Calculated properties

SrGaSiH [P3m1, #156], (10-10) biaxial strain, ε = +1.2% | PBEsol+D3 | elastic strain energy 1.804 meV/atom | direction-averaged in-plane stress σip (positive for tension) 1.314 GPa
MoSi₂ [Cmcm, #63] | PBEsol | formation energy from the elements -0.34 eV per atom [lab value: MoSi2 (I4/mmm): formation enthalpy -132 kJ/mol (298 K, Knudsen effusion)]